{"formula": "TaPd", "sg": "P4/mmm", "xc": "DFT-r2SCAN", "density of states N(E) averaged over approximately EF ± 0.4 eV [states/eV per atom]": 0.673, "highest Gamma-point phonon wavenumber of the calculated cell [cm^-1]": 214.7}
{"formula": "orthorhombic PbO (lead(II) oxide)", "sg": "Pnma, orthorhombic", "case": "-1% biaxial strain in the (100) plane", "xc": "r2SCAN+rVV10", "cell volume per atom [Å3/atom]": 18.5, "observed": "unstrained PbO (P4/nmm): volume = 19.84 Å³/atom (diffraction)"}
{"formula": "monoclinic As1 P1 Sb2 Sc4", "sg": "P2/m, monoclinic", "xc": "DFT-r2SCAN", "mean nearest-neighbour (NN) distance of antimony for a coordination number of 6 [Å]": 2.918}
{"formula": "Hf2PdCu3", "sg": "P4mm", "xc": "DFT-HSE06", "density of states N(E) averaged over approximately EF ± 0.2 eV [states/eV per atom]": 0.311}
{"formula": "rhombohedral Ba1 Cl6 Mg1 Tl2", "sg": "R-3, rhombohedral", "xc": "r2SCAN+rVV10+SOC", "remark": "doubtful", "electron effective mass [m0]": 1.59}
{"formula": "tetragonal Cu3 V1", "sg": "I4/mmm, tetragonal", "xc": "optB86b-vdW", "density of states N(E) averaged over approximately EF ± 0.4 eV [states/eV per atom]": 0.681}
{"formula": "orthorhombic Au1 Ge1 La1 Zn2", "sg": "Imm2, orthorhombic", "xc": "r2SCAN-L", "remark": "doubtful: it includes the strain energy of another functional's geometry", "formation energy per atom [eV per atom]": -0.56}
{"formula": "triclinic Bi3 Br4 S4 Sb1", "sg": "P1, triclinic", "xc": "PET-OMAD-S+D3(BJ) (machine-learned potential)", "incompressibility [GPa]": 36}
{"formula": "tetragonal Ag1 Ca3 Mg2", "sg": "P4/mmm, tetragonal", "case": "on the lattice of Ca3AgIn2", "xc": "LAK", "density of states N(E) averaged over approximately EF ± 0.2 eV [states/eV per atom]": 0.733}
{"formula": "orthorhombic O3 Sr1 Zn2", "sg": "Immm, orthorhombic", "xc": "DFT-PBEsol", "cell volume per atom [Å3/atom]": 12.3}
{"formula": "tetragonal Ag2 Be1 Br4", "sg": "I-42m, tetragonal", "xc": "DFT-HSE06", "remark": "doubtful", "hole effective mass mh* harmonically averaged over directions [m0]": 0.957}
{"formula": "ScCu2Au2Sn", "sg": "Imm2", "xc": "r2SCAN+SOC", "formation energy per atom [eV per atom]": -0.29}
{"formula": "tetragonal B1 Ca1 Li1 N2", "sg": "I-4m2, tetragonal", "xc": "PET-MAD-S 1.6 (machine-learned potential)", "formation energy per atom [eV per atom]": -1.14}
{"formula": "rhombohedral CdSe (cadmium selenide)", "sg": "R3m, rhombohedral", "xc": "DFT-r2SCAN", "remark": "doubtful", "static dielectric constant κ": 10.0, "observed": "CdSe (P63mc): static permittivity = 10.2 (300 K)"}
{"formula": "orthorhombic Al1 Au1 Ga2 Ir2 Ti3", "sg": "Amm2, orthorhombic", "xc": "SOGGA11", "formation energy per atom [eV per atom]": -0.75}
{"formula": "zinc-blende gallium arsenide", "sg": "F-43m, cubic", "case": "+4.5% uniaxial strain along [001]", "xc": "Tersoff (force field)", "cell volume per atom [Å3/atom]": 23.1, "observed": "unstrained GaAs (F-43m): volume = 22.59 Å³/atom (diffraction)"}